First-principles data

| Compound | Symmetry | Method | Result | measured |
|---|---|---|---|---|
| Hf₃InCN | No. 164 | r2SCAN meta-GGA | lightness (L*) 78; a* -1; b* value 4; C* (CIELAB color) 5 | - |
| Sc2Zr3Ni2 | C2/m | r2SCAN meta-GGA | density of electronic states at ε_F 1.01 per eV per atom | - |
| SrNi₅P₂ | No. 71 | r2SCAN meta-GGA | minimum nickel–phosphorus bond distance d_min 2.17 Å; minimum strontium–phosphorus bond distance d_min 3.03 Å | - |
| KLiCuBr₄ | No. 2 | r2SCAN+rVV10 | computed bandgap 0.81 eV | - |
| Hf₃NiRh₂Ga₃ | No. 189 | r2SCAN meta-GGA | magnitude of the Ga quadrupole coupling constant 19.2 MHz; position of the highest-frequency peak in the gallium NQR spectrum 10.6 MHz | - |
| Y6In3O2 | I4/mmm | r2SCAN meta-GGA | formation energy from the elements -1.49 eV/atom | - |
| YAuS₂ | No. 15 | r2SCAN+rVV10 | average Y Bader charge 2.04 e; average Au Bader charge 0.14 e; average S Bader charge -1.09 e | - |
| calcium ferrite-type CaAl₂O₄ | - | r2SCAN with spin–orbit coupling | spin-splitting energy ΔE (VB) 0.00 meV; spin-splitting coefficient α_VB 0.00 eV Å; CB spin splitting 0.00 meV; spin-splitting parameter α of the conduction band 0.00 eV Å | - |
| Ta₄CP₂ | No. 189 | r2SCAN meta-GGA | reflectance at a wavelength of 450 nm 50 %; reflectance at a wavelength of 550 nm 52 %; reflectance at a wavelength of 633 nm 53 %; reflectance at a wavelength of 650 nm 54 % | - |
| RbPbCu₂F₈ | No. 82 | r2SCAN meta-GGA | formation energy from the elements -2.14 eV/atom | - |
| Ir3Zn5 | I4/mmm | r2SCAN meta-GGA | elastic shear modulus 67.1 GPa; Young's modulus (Y) 181 GPa; negative ratio of transverse to axial strain 0.35; density ρ 13.8 g/cm^3; hydrostatic bulk modulus 195 GPa; universal anisotropy index (5G_V/G_R + K_V/K_R − 6) 2.6 | - |
| Y₂Ni₃RhSi₄ | No. 115 | r2SCAN meta-GGA | Si 3p orbital occupancy per atom 3.0; occupied Si 3p band center relative to the Fermi level -3.80 eV | - |
| GeTe₂F₁₂ | No. 58 | r2SCAN meta-GGA | average atomic basin volume of germanium from Bader analysis 5.4 Å3; average atomic basin volume of tellurium from Bader analysis 15.8 Å3; average atomic basin volume of fluorine from Bader analysis 15.1 Å3 | - |
| Ba₄AgSb₃O₁₂ | No. 229 | r2SCAN meta-GGA | bulk modulus K 129 GPa | - |
| Cs3SbTe4 | I-43m | r2SCAN+rVV10 | computed bandgap 1.01 eV | - |
| double perovskite LiLa₂RuO₆ | - | HSE06 hybrid DFT | computed E_g (direct) 2.55 eV | - |
| ErPdZn | No. 189 | r2SCAN meta-GGA | optical absorption per unit volume of a small spherical particle in water between 400 and 700 nm 23 μm²/μm³; optical absorption per unit volume of a small spherical particle in water between 700 and 1350 nm 4.8 μm²/μm³ | - |
| Mg₃RhSn | No. 63 | r2SCAN meta-GGA | worst-axis resistivity scaling figure of merit ρ_0 × λ 22.3 ×10⁻¹⁶ Ω m² | - |
| HfRhCuGa | No. 216 | r2SCAN meta-GGA | interband ε_2 at 0.5 eV 39; interband ε_2 at 0.75 eV 14; interband ε_2 at 1 eV 5.1; interband ε_2 at 1.25 eV 34; interband ε_2 at 1.5 eV 27; interband ε_2 at 2 eV 11 | - |
| C8H12Cl2CuN6 | P21/c | r2SCAN+rVV10 | average atomic basin volume of copper from Bader analysis 11.0 Å3; average atomic basin volume of carbon from Bader analysis 8.4 Å3; average atomic basin volume of nitrogen from Bader analysis 12.9 Å3; average atomic basin volume of hydrogen from Bader analysis 5.8 Å3; average atomic basin volume of chlorine from Bader analysis 30.0 Å3 | - |
| Ca₃Zn₈Al₃ | No. 71 | r2SCAN meta-GGA | Zn 3d orbital occupancy per atom 10; occupied Zn 3d band center relative to the Fermi level -7.60 eV; Al 3p orbital occupancy per atom 3.1; occupied Al 3p band center relative to the Fermi level -3.14 eV | - |
| Sn3(P2O7)2 | P-1 | r2SCAN+rVV10 | average atomic basin volume of tin from Bader analysis 19.4 Å3; average atomic basin volume of phosphorus from Bader analysis 2.8 Å3; average atomic basin volume of oxygen from Bader analysis 15.3 Å3 | - |
| Hf₃MnB₇ | No. 63 | r2SCAN meta-GGA | Hf 5d orbital occupancy per atom 3.0; occupied Hf 5d band center relative to the Fermi level -3.88 eV; Mn 3d orbital occupancy per atom 5.7; occupied Mn 3d band center relative to the Fermi level -2.93 eV; B 2p orbital occupancy per atom 2.5; occupied B 2p band center relative to the Fermi level -5.28 eV | - |
| Mn₃OCl₅ | No. 2 | r2SCAN+U+rVV10 | formation energy from the elements -1.55 eV/atom | - |
| CaLa₃Ga₄ | No. 123 | r2SCAN meta-GGA | principal component of the electric field gradient at the calcium site 0.24 ×10²¹ V/m²; quadrupole asymmetry parameter for calcium 0.00; magnitude of the Ca quadrupole coupling constant 0.236 MHz; position of the highest-frequency peak in the calcium NQR spectrum 0.051 MHz; principal component of the electric field gradient at the gallium site 1.24 ×10²¹ V/m²; quadrupole asymmetry parameter for gallium 0.40 | - |
| C₈H₈CuN₁₀O₄ | No. 14 | HSE06 hybrid DFT | computed E_g (direct) 3.55 eV | - |
| C₁₆H₁₀Cu₃N₇S₃ | No. 1 | r2SCAN+rVV10 | elastic shear modulus 7.4 GPa; Young's modulus (Y) 19.2 GPa; negative ratio of transverse to axial strain 0.31; density ρ 2.08 g/cm^3; hydrostatic bulk modulus 14.2 GPa; universal anisotropy index (5G_V/G_R + K_V/K_R − 6) 1.8 | - |
| Hf5FeZn4 | P4/mmm | r2SCAN meta-GGA | average atomic basin volume of hafnium from Bader analysis 16.1 Å3; average atomic basin volume of iron from Bader analysis 18.1 Å3; average atomic basin volume of zinc from Bader analysis 18.7 Å3 | - |
| TiV₂MoO₆ | No. 146 | r2SCAN+U | O 2p orbital occupancy per atom 5.0; VBM-referenced center of mass of the occupied O 2p partial DOS -4.98 eV | - |
| Hf₅MoN₆ | No. 12 | r2SCAN meta-GGA | reflectance at a wavelength of 450 nm 66 %; reflectance at a wavelength of 550 nm 69 %; reflectance at a wavelength of 633 nm 72 %; reflectance at a wavelength of 650 nm 72 % | - |
| SrB₂S₄ | No. 87 | r2SCAN meta-GGA | average volume per atom 19.6 Å³/atom | SrB2S4 (R-3): volume = 21.93 Å³/atom (diffraction) |
| Cr₂B | No. 70 | r2SCAN meta-GGA | logarithmic derivative of the magnetic moment with respect to volume 17.6; hydrostatic bulk modulus 125 GPa | - |